monoclinic Cu₂CdSnSe₃S in Cm by DFT-r2SCAN => magnetization M 0.00 μB/atom
cubic In₂Ti₂O₇ (indium titanium oxide) in Fd3̄m by r2SCANh => ion-clamped dielectric constant 5.57, lowest zone-centre optical mode frequency -79 cm^-1, highest phonon frequency at Γ with the non-analytical term correction 827 cm^-1
half-Heusler ScPtSb in F-43m by DFT-HSE06 => κph at room temperature along the most thermally conductive direction, from the BTE at the HSE06 level 13.94 W m-1 K-1
hexagonal YInO₃ in P6₃cm by r2SCAN with the gap of HSE06, with independent particles => maximum principal long-wavelength index of refraction 1.95, oscillator energy in the single-oscillator model of refractive index dispersion 8.7 eV
tetragonal CuBe₂GaSe₄ (copper beryllium gallium selenide) in I4̄2m by the Bethe-Salpeter equation for an X-ray absorption spectrum (on r2SCAN's bands) => Bethe–Salpeter Be 1s photoabsorption cross section at the lowest-energy peak 11.4 Mb
YBiSe3 in R3m by r2SCAN+rVV10 => incompressibility 34 GPa
orthorhombic HoNi₅B₂ (holmium nickel boride) in Immm by r2SCAN+rVV10 => density 9.21 g/cm³, energy relative to the most stable decomposition products 12 meV/atom, density of states at the Fermi energy 0.50 per eV per atom
orthorhombic Ti₃O₃N₂ in Cmcm by DD-r2SCANH => Eg^dir − Eg (DD-r2SCANH) 0.11 eV
monoclinic SrSn₂O₃ (strontium tin oxide) in P2₁/c by DFT-HSE06 => calculated Eg 2.46 eV
ε-Ag₂V₄O₁₁ in C2/m by DFT-HSE06 => calculated Eg 1.89 eV; vs experimental value: Ag2V4O11 (C2/m): band gap = 2.0 eV (nanostructure, diffuse reflectance)
Rb2MnCl6 in Fm-3m by DFT-r2SCAN => density 3.00 g/cm³, energy relative to the most stable decomposition products -80 meV/atom, cohesive energy per atom 3.14 eV atom⁻¹
tetragonal CuCd₂GaTe₄ (copper cadmium gallium telluride) in I4̄2m, (001) facet by DFT-r2SCAN => surface formation energy 0.43 J m⁻²